At the MACE-MPA-0 (machine-learned potential) level, MnP-type IrSi (Pnma, no. 62) shows an average volume per atom of 14.4 Å3/atom. Measurements on it find a volume of 13.99 Å³/atom (diffraction). At the DFT (LDA) level, ScPdNi₄ (F4̄3m, no. 216) (ε_[110] = +1.5%, uniaxial) shows an average volume per atom of 12.0 Å3/atom. At the HISS level, α-GaN shows an average volume per atom of 11.1 Å3/atom. Experimentally, it has a volume of 11.52 Å³/atom (diffraction). At the DFT-r2SCAN level, Ti₄NbCu₃ (P4/mmm, no. 123) (remark: doubtful) shows an average volume per atom of 15.2 Å3/atom. At the DFT-HSE06 level, AgCuHgSiTe₄ (I4̄, no. 82) shows an average volume per atom of 29.8 Å3/atom. According to rVV10, ordered Sr₁.₇₅Ca₀.₂₅P (R3m, no. 160) has an average volume per atom of 40.7 Å3/atom. At the DFT (LDA) level, InAlBP₃ (P3m1, no. 156) shows an average volume per atom of 18.5 Å3/atom. At the DFT-r2SCAN level, ScAlCO (P6₃mc, no. 186) (ε_[11̄00] = +1.6%, uniaxial) shows an average volume per atom of 11.8 Å3/atom. In the lab, unstrained ScAlCO (R-3m) shows a volume of 11.55 Å³/atom (293 K, diffraction). At the GFN1-xTB (tight binding) level, Si₂CGe (P4̄m2, no. 115) (7.5 GPa) shows an average volume per atom of 15.5 Å3/atom. According to DFT-r2SCAN, SrMgSe₂ (R3̄m, no. 166) (biaxially strained by +1.5% in the (0001) plane) has an average volume per atom of 25.9 Å3/atom. At the PET-MAD-S 1.6+D3(BJ) (machine-learned potential) level, HgB₂C₈N₈ (P3̄m1, no. 164) (biaxially strained by -1.5% in the (0001) plane) shows an average volume per atom of 16.4 Å3/atom. According to PET-MAD-S 1.6 (machine-learned potential), SrPb₂S₃ (P3̄m1, no. 164) has an average volume per atom of 27.1 Å3/atom. At the EAM (force field) level, MoSi2-type Au2Al (I4/mmm) (+3% biaxial strain in the (110) plane) shows an average volume per atom of 17.9 Å3/atom. According to DFT-r2SCAN, K₂SrZn₂S₄ (C2/m, no. 12) has an average volume per atom of 25.6 Å3/atom. According to DFT-r2SCAN, Li₂InBr₃ (P4̄m2, no. 115) (4 GPa) has an average volume per atom of 23.8 Å3/atom. According to HSE06+D3(BJ), AlPSiS (P3m1, no. 156) has an average volume per atom of 20.2 Å3/atom. According to PET-OMAD-S (machine-learned potential), Sr₂MgCrO₆ (I4/m, no. 87) has an average volume per atom of 11.3 Å3/atom. According to DFT-PBEsol, chalcopyrite CuAlSe₂ (I4̄2d, no. 122) has an average volume per atom of 21.3 Å3/atom. In the lab, CuAlSe2 (I-42d) shows a volume of 21.54 Å³/atom (diffraction). At the MACE-MPA-0 (machine-learned potential) level, Lu₃CuO₆ (P1̄, no. 2) shows an average volume per atom of 12.3 Å3/atom. At the DFT-r2SCAN level, ordered Hg₀.₈Cd₀.₂Se₀.₄Te₀.₆ (Imm2, no. 44) shows an average volume per atom of 32.9 Å3/atom. According to DFT-PBEsol, Au2Cd (Immm) has an average volume per atom of 17.8 Å3/atom. According to r2SCAN+SOC, Al₆GaSb₃As₄ (R3m, no. 160) has an average volume per atom of 25.6 Å3/atom. At the DFT-r2SCAN level, MgBe₇S₅Se₃ (P3m1, no. 156) shows an average volume per atom of 16.4 Å3/atom. According to PET-OMat-S (machine-learned potential), hexagonal Ga₂S₃ (P6₁, no. 169) has an average volume per atom of 22.9 Å3/atom. Experimentally, Ga2S3 (Cc) has a volume of 21.34 Å³/atom (294 K, diffraction). At the rVV10 level, In₂GaTeSe₂ (P3m1, no. 156) (ε_[112̄0] = +0.8%, uniaxial) shows an average volume per atom of 31.1 Å3/atom. At the MS-B86bl level, TiPtGe (P6̄m2, no. 187) shows an average volume per atom of 15.2 Å3/atom. At the DFT-r2SCAN level, Nb₆Cr (C2/m, no. 12) shows an average volume per atom of 17.1 Å3/atom. According to DFT-r2SCAN, MgCd₂SbClI₂ (Pm, no. 6) has an average volume per atom of 38.0 Å3/atom. According to DFT-PBEsol, NiGe (P4/nmm, no. 129) has an average volume per atom of 12.8 Å3/atom. In experiments on NiGe (Pnma), the volume is 13.40 Å³/atom (diffraction). At the DFT-r2SCAN level, ordered Cd₀.₆Zn₀.₄S₀.₈Se₀.₂ (R3m, no. 160) shows an average volume per atom of 23.6 Å3/atom. According to DFT-PBEsol, CdZrZnSn (Pmmm) has an average volume per atom of 19.3 Å3/atom. According to DFT-r2SCAN, In3GaN4 (R-3m) has an average volume per atom of 11.8 Å3/atom.